Simulation summary

* MgCdZn2O4 (Pm), +3% biaxial strain in the (100) plane: PBE lattice parameter a 4.504 Å, b lattice parameter 3.445 Å, unit-cell edge length c 6.949 Å, volumetric mass density 5.106 g/cc, average nearest-neighbor distance 2.034 Å, shortest Zn–neighbor distance in the first coordination shell 2.004 Å
* beta-NaFeO2-type magnesium silicon nitride, +2.4% biaxial strain in the (010) plane, other dimensions held: PBE0@PBE calculated band gap 5.7 eV; vs experimental value: unstrained MgSiN2 (wurtzite-type superstructure, orthorhombic, Pna21): band gap 5.6 eV (powder, X-ray absorption and emission spectroscopy)
* DyCoSi (Pnma): LDA DOS near EF (about ±0.4 eV) 2.966 states/eV per atom, spin polarization ratio near the Fermi energy -78.59 %, maximum local spin moment 4.762 μ_B
* hafnium silicate (HfSiO4) (C2/m): PBE lowest ω_opt(Γ) (< 0 if imaginary) -109.7 cm⁻¹
* ScInN2 (R-3m): LDA calculated minimum direct band gap 2.713 eV
* Mo4SSe6Te (Pm): GFN1-xTB (tight binding) (remark: doubtful: it relaxed to a cell whose proportions differ from the given one's by over 8%) average electron effective mass 0.99 mₑ
* PdPtBiI (P3m1): r2SCAN formation energy per atom -0.2 eV per atom
* potassium hexafluorohafnate (K2HfF6) (C2/c), +2% biaxial strain in the (001) plane: LDA mean atomic volume 14 Å³/atom